Calculated properties

Calculations on Sn2Si11C [Imm2, No. 44] with LDA yield a calculated VBM–CBM gap of 0.00 eV. Calculations on Mg2CuInSe4 [P1] (Cm order with 54% unlike pairs) with HSE06 yield a calculated VBM–CBM gap of 0.75 eV. Calculations on La2Rh3Cd [R-3m, No. 166] (fixed La2Rh3Zn cell) with HSE06 yield a calculated VBM–CBM gap of 0.00 eV. Calculations on B4P3As [P3m1] (+1.2% shear strain between [11-20] and [1-100]) with r2SCANh yield a calculated VBM–CBM gap of 1.47 eV. With r2SCAN, we obtain for C7H7N5O2S [P-1, No. 2] (at 3 GPa) a calculated VBM–CBM gap of 3.75 eV. Calculations on Bi4P2Se3 [P-3m1, No. 164] with rev-vdW-DF2 (remark: doubtful: the gap is so narrow that the bands may be crossed or inverted) yield a calculated VBM–CBM gap of 0.12 eV. Experimentally, PbHfO3 (perovskite, Pbam) has a band gap of 3.4 eV (optical measurement). Calculations on cubic PbHfO3 [Pm-3m, No. 221] with RS-DDH yield a calculated VBM–CBM gap of 3.60 eV. With GW (G0W0 from PBE), we obtain for BaPd2S4 [P21/m, No. 11] ((001) plane strained biaxially by -1.6%) a calculated VBM–CBM gap of 1.51 eV. Calculations on Be2ZnSe2Te [I-4m2, No. 119] with GW (G0W0 from r2SCAN) yield a calculated VBM–CBM gap of 3.28 eV. With r2SCAN+rVV10, we obtain for TlYbF3 [Pm-3m] (on the lattice of CsYbF3) (remark: 4f levels left out) a calculated VBM–CBM gap of 4.79 eV. With HSE06, we obtain for SnY4S7 [P-3m1] a calculated VBM–CBM gap of 2.07 eV. When ZnIn2Se4 (phase not stated) is measured, the band gap is 1.82 eV (one of three discrepant reported values). With HSE06+D3(BJ), we obtain for ZnIn2Se4 [R3m, No. 160] a calculated VBM–CBM gap of 0.73 eV. With PBEsol+DMFT, we obtain for HfZrMoTiO8 [P222, No. 16] (+1.6% axial strain along [010] at fixed cross-section) a calculated VBM–CBM gap of 1.02 eV. With evGW0@r2SCAN, we obtain for Ga2TeS [P-3m1, No. 164] (ordered P-3m1 structure with 0% unlike-atom pairs) a calculated VBM–CBM gap of 1.80 eV. With PBEsol+D3(BJ), we obtain for Ca9Te2SeC9 [P-62m] a calculated VBM–CBM gap of 0.87 eV. Calculations on AsNi2GaO6 [R3, No. 146] with HSE06 yield a calculated VBM–CBM gap of 3.13 eV. With PBEsol, we obtain for Au6GaBi [Pmm2, No. 25] a calculated VBM–CBM gap of 0.00 eV. In experiments on Fe2O3 (R-3c), the band gap is 2.2 eV (hematite, direct). Calculations on hematite (Fe2O3) with HSE06 yield a calculated VBM–CBM gap of 2.25 eV. Calculations on Rb2K2ZnP2 [R-3m, No. 166] (+2.4% uniaxial strain parallel to [1-100]) with HSE06 yield a calculated VBM–CBM gap of 1.43 eV. With PBEsol, we obtain for KNaCdSnS4 [C2] (remark: doubtful: the cells may differ in a second way, such as a distortion that only some of them made, so their differences needn't come from the stated change) a calculated VBM–CBM gap of 1.27 eV. Calculations on Bi2WO6 [Aea2, No. 41] (+2% biaxial strain parallel to (100), zero out-of-plane strain) with rev-vdW-DF2 yield a calculated VBM–CBM gap of 2.57 eV. Calculations on Sr3Sc2O6 [I4/mmm] (+2.25% shear strain between [100] and [001]) with PBEsol yield a calculated VBM–CBM gap of 2.60 eV. In the lab, unstrained Sc2O3 (Ia-3) shows a band gap of 5.7 eV. With HSE06, we obtain for Sc2O3 [P63/mmc, No. 194] (fixed Ga2O3 cell) a calculated VBM–CBM gap of 5.00 eV. When Pb3O4 (P42/mbc) is measured, the band gap is 2.1 eV (n-type). With GW (G0W0 from r2SCAN), we obtain for Pb3O4 [P42/mbc] a calculated VBM–CBM gap of 2.23 eV.